Computed values

Calculations on CuMn₃Ca₂Ge₄ [P4̄m2] with r²SCAN yield an average net Bader charge per Ca atom of 1.41 e, an average net Bader charge per Mn atom of 0.49 e, an average net Bader charge per Cu atom of -0.19 e and an average net Bader charge per Ge atom of -1.02 e.
With r2SCAN shifted to the HSE06 gap, we obtain for La3SbO7 [Cmcm] a zero-frequency electronic refractive index of 1.98, an electronic part of the relative permittivity (εel) of 3.92, an index of refraction n for 589 nm light of 2.01, a birefringence in the long-wavelength limit of 0.023, a Δn at 589 nm of 0.025 and an Abbe's number of 41.
With r²SCAN, we obtain for Pd2PtZn8 [C2/m] a Pd 4d partial density of states at the Fermi level per eV per Pd atom of 0.16, a Pt 5d partial density of states at the Fermi level per eV per Pt atom of 0.22 and a Zn 3d partial density of states at the Fermi level per eV per Zn atom of 0.006.
With r²SCAN, we obtain for Al₃Ga₂Mg [C2/m] a hyperbolic bandwidth of 0.00 eV and an absorptive part ε2 of the interband dielectric function averaged from 800 to 2500 nm of 91.
With r2SCAN+U, we obtain for Cr3O4 [I41/amd] an EFG Vzz (O) of -1.33 ×10²¹ V/m², a ηQ(O) of 0.06, a magnitude of the O quadrupole coupling constant of 0.821 MHz and a frequency of the uppermost O NQR line of 0.246 MHz.
Calculations on Al₂In₃Hf₃ [P6̄2m] with r²SCAN yield an electronic DOS at the Fermi energy of 0.45 per eV per atom.
With r²SCAN, we obtain for Mo3Cr3Si2 [R32] an interband ε2 at 0.5 eV of 65, an interband ε2 at 0.75 eV of 53, an interband ε2 at 1 eV of 38, an interband ε2 at 1.25 eV of 32, an interband ε2 at 1.5 eV of 36 and an interband ε2 at 2 eV of 38.
With r2SCAN+rVV10, we obtain for BiCeK₂S₄ [P2/m] a V/N of 27.4 Å^3/atom.
Calculations on lithium metatantalate [P4/mbm] with r²SCAN yield a formation energy of -2.84 eV atom⁻¹. In the lab, LiTaO3 (rhombohedral, R3c) shows a formation enthalpy of -1416 kJ/mol (powder, 298 K, oxide melt solution calorimetry with thermochemical cycle).
With r²SCAN, we obtain for lithium iron arsenide [P4/nmm] a log-log slope of magnetic moment versus volume of 0.48 and an incompressibility K of 50.6 GPa. When it is measured, the bulk modulus is 57.3 GPa (powder, X-ray diffraction in a helium-loaded diamond anvil cell).
With r²SCAN, we obtain for Sc8As3PTe4 [R-3m] an unscreened plasma energy of the conduction electrons of 3.53 eV, a lowest principal unscreened plasma frequency of 2.37 eV, an energy of the lowest-lying plasmon of 17.08 eV, a total solar absorptance of an opaque surface of 61 %, a visible light transmittance of a 10 nm film of 45 % and a hyperbolic bandwidth of 0.36 eV.
With r²SCAN, we obtain for Al₃Ga₂Ti₃ [Pmmm] (remark: metallic, and in good metals electrons carry most of the heat) a K/μ of 1.40, a vl of 6.91 km/s, a transverse elastic wave velocity vt of 4.17 km/s, a mean sound speed of 4.62 km/s, a characteristic Debye temperature Θ of 550 K and a κL,min of 1.4 W/m·K.
With r²SCAN, we obtain for Ag12ZnAl6 [R-3] a bulk modulus B of 107 GPa.
With r2SCAN+rVV10, we obtain for C₅H₇N₁₁O₆ [P1̄] a me* along b of 2.4 mₑ and an effective electron mass in the a direction of 7.3 mₑ.
With r2SCAN+rVV10, we obtain for Ba2Ca4Bi3F2 [I4/mmm] a log-log slope of magnetic moment versus volume of 0.88 and an incompressibility K of 39.6 GPa.
With r²SCAN, we obtain for CaYCuS3 [P21/m] an electron density-of-states effective mass of 1.4 mₑ, a Nc at room temperature of 4e+19 cm⁻³, an E_CB2 − E_CB1 of 0.58 eV, a mh* of 1.3 mₑ, a mh* (DOS) of 4.8 mₑ and a VB effective density of states at room temperature of 2.7e+20 cm⁻³.